Simulation summary

Calculations on CeRuPO in P4/nmm with DFT (LDA) yield a net spin moment of 0.12 μB per atom. Measurements on CeRuPO (P4/nmm) find a net moment of 0.107 μB/atom (the saturation moment along c, smaller than in the basal plane, at 2 K, by magnetisation measurements, on a single crystal).

Calculations on Mn₂AsCl in P4mm with vdW-DF-cx (remark: doubtful: it relaxed to a cell whose proportions differ from the given one's by over 8%) yield a net spin moment of 0.00 μB per atom.

With DFT-PBEsol, we obtain for Ru₂PtNi in P2/m (using the Fe₂PtNi cell parameters) a net spin moment of 0.00 μB per atom.

With LDA (VWN), we obtain for VSnSe₄ in P3̄m1 a net spin moment of 0.18 μB per atom.

Calculations on L12 MnPt₃ (at 3 GPa) with DFT (r2SCAN) yield a net spin moment of 1.15 μB per atom. In experiments on MnPt3 (Cu3Au type, Pm-3m) at ambient pressure, the saturation moment per atom is 1.01 μB (0 K, ordered state).

With r²SCAN+rVV10, we obtain for Nb3VO8 in P2/m a net spin moment of 0.25 μB per atom.

Calculations on LiInMn₄O₁₀ in Pm with PBE+U yield a net spin moment of 0.75 μB per atom.

With DFT (r2SCAN), we obtain for CoZnTe₂ in P4̄m2 (using the MnZnTe₂ cell parameters) a net spin moment of 0.00 μB per atom.